DFT results

Fe2AlB2 (space group Pbam); r²SCAN; magnetic moment per atom 0.6 μB/atom [measured: Fe2AlB2 (Cmmm): saturation moment per atom = 0.48 μB (2 K, saturation magnetisation)]
NiTe2 (space group R-3m); r2SCAN+rVV10; magnetic moment per atom 0.0 μB/atom
K2Sr3Si8 (space group P-43m); r²SCAN; magnetic moment per atom 0.0 μB/atom
Li4BaTe3 (space group P4/mmm); r2SCAN+rVV10; magnetic moment per atom 0.0 μB/atom
TiRu2O7 (space group Pnma); r2SCAN+rVV10; magnetic moment per atom 0.0 μB/atom
Y2MnNiSi2 (space group P21/m); r²SCAN; magnetic moment per atom 0.0 μB/atom
Mn3SrO4 (space group P-43m); HSE; magnetic moment per atom 0.0 μB/atom
MoFeCsO5 (space group P21); r²SCAN; magnetic moment per atom 0.0 μB/atom
Cr3KCs2H12 (space group Pmna); r²SCAN (remark: the magnetic order is undecided); magnetic moment per atom 0.2 μB/atom
FeGaGe2 (space group P42/mnm); r²SCAN; magnetic moment per atom 0.5 μB/atom
4H-SrMnO3 (space group P63/mmc); r2SCANh; magnetic moment per atom 0.0 μB/atom
PBrCl4 (space group P4/nmm); r2SCAN+rVV10; magnetic moment per atom 0.0 μB/atom
bcc Co; r²SCAN; magnetic moment per atom 1.9 μB/atom [measured: saturation moment per atom = 1.41 μB (bcc)]
PtRh5Co4 (space group Amm2); r²SCAN; magnetic moment per atom 1.3 μB/atom
Al3Sr (space group Cmcm); r²SCAN; magnetic moment per atom 0.0 μB/atom
Ni2Mn3O8 (space group P-1); r²SCAN; magnetic moment per atom 0.4 μB/atom